Simulation summary

At the HSE06@PBE level, CdMgSe2 [P3m1] (+1.2% shear strain between [11-20] and [1-100]) shows a calculated bandgap energy of 2.1 eV.
At the N12-SX level, Hf2TiS5Se [P3m1, No. 156] shows a strong-absorption onset (α = 10 μm⁻¹) of 2.131 eV, a R at 589 nm of 33.38 %, an index of refraction n for 589 nm light of 3.678, an Im(ñ) at 589 nm of 0.448, an index of refraction n for 193 nm light of 2.353 and an Im(ñ) at 193 nm of 1.517.
At the vdW-DF-C09 level, ScGeSbTe4 [R3m, No. 160] shows an electronic density of states near the Fermi level (within about 0.2 eV) of 0.114 states/eV per atom.
According to r²SCAN, GdCuF6 [R-3m, No. 166] (remark: doubtful) has an average electron effective mass of 1.19 m0.
At the HSE06 level, Ni2AgCuIn2 [P-6m2, No. 187] shows a cell volume per atom of 16 Å³ per atom.
According to PBEsol, Hg2CuTi-type Mn2CoGe (-1.5% biaxial strain in the (001) plane) has an orbital part of the moment on the most strongly magnetic element of 0.018 Bohr magnetons, an E(ε) − E(0) of 3.017 meV per atom and an avg. in-plane stress (+ = tension) of -2.878 GPa.
According to PBEsol, Ba3Cu [Cmmm, No. 65] (on the lattice of Ba3Ni) has an electronic density of states near the Fermi level (within about 0.2 eV) of 1.318 states/eV per atom and a mean magnitude of the group velocity on the Fermi surface of 2.343 10⁵ m/s.
At the PBEsol level, Cu8Al [C2/m, No. 12] shows a mean bond length between the Cu site and its 12 nearest neighbours of 2.551 Å.
At the PBEsol level, SbInF6 [R-3, No. 148] (-2.25% biaxial strain in the (0001) plane) shows a cell volume per atom of 17 Å³ per atom.
At the HSE06 level, Hg3ZnSe3Te [Pm] shows a calculated bandgap energy of 0.3 eV.
According to r²SCAN, TaAg3 [P4/nmm, No. 129] has a formation enthalpy of 0.1 eV atom⁻¹.
At the PBEsol level, Pb3SnCd2Te6 [P3m1, No. 156] shows a cell volume per atom of 31 Å³ per atom.
According to PET-MAD-S 1.6+D3(BJ) (machine-learned potential), C10H8Br2Cl2N2Pt [P-1, No. 2] (at 4 GPa) has a lowest ω_opt(Γ) (< 0 if imaginary) of 51.16 cm⁻¹.
At the bond-order (force field) level, ZnTe [P63mc, No. 186] (started as P63mc (form 2)) shows a cell volume per atom of 27 Å³ per atom. Experimentally, ZnTe (F-43m) has a volume of 28.22 Å³/atom (diffraction).
According to BEEF-vdW, VTe2 [P63mc] (+0.75% biaxial strain in the (0001) plane) (remark: doubtful) has a cell volume per atom of 28 Å³ per atom. In the lab, unstrained VTe2 (C2/m) shows a volume of 24.47 Å³/atom (diffraction).
According to MACE-MPA-0 (machine-learned potential), Au4Ga3Bi3 [P3m1, No. 156] has a cell volume per atom of 24 Å³ per atom.
At the PBEsol+SOC level, MnCoAl2 [P4/mmm, No. 123] (on the lattice of MnCoZn2) shows an electronic density of states near the Fermi level (within about 0.2 eV) of 0.659 states/eV per atom, a largest atomic spin magnetic moment of 2.513 Bohr magnetons and a largest absolute orbital contribution to an atom's magnetic moment of 0.031 Bohr magnetons.
At the PET-OMat-S (machine-learned potential) level, LaY3As4 [Cmmm, No. 65] shows a bulk modulus K of 70 GPa.
According to PBEsol, Ni8FeCo [Cmmm, No. 65] has a net magnetization of 0.9 μ_B/atom.
At the MACE-MPA-0 (machine-learned potential) level, Ba4Ga3Pb [Pmm2, No. 25] shows a cell volume per atom of 38 Å³ per atom.
At the MACE-MPA-0 (machine-learned potential) level, Al6Ge5 [R-3c, No. 167] shows a cell volume per atom of 21 Å³ per atom.
At the rVV10 level, Cl [C2/m, No. 12] (remark: doubtful) shows a direction-averaged hole mass mh (harmonic mean) of 0.951 m0.
At the SevenNet-l3i5 (machine-learned potential) level, CaRhO [P42/mmc, No. 131] shows a stiffness matrix element C44 of 14.77 GPa, a Poisson's ratio νH in the Hill approximation of 0.327, a vL (polycrystal) of 4.417 km/s, a polycrystalline transverse sound velocity of 2.241 km/s and a Debye temperature derived from elastic moduli of 292.2 K.
At the HSE06 level, RhPdAs [P-62m, No. 189] (remark: doubtful: it includes the strain energy of another functional's geometry) shows a formation enthalpy of -0.7 eV atom⁻¹.